CaC2O4·H2O (P21/c): calculated and measured properties

Volume
- expt.: 10.98 Å³/atom (293 K, diffraction)
- calculated, r2SCAN+rVV10: 10.65 Å³/atom

Density
- expt.: 2.22 g/cm³ (whewellite, X-ray density)
- calculated, r2SCAN+rVV10: 2.28 g/cm³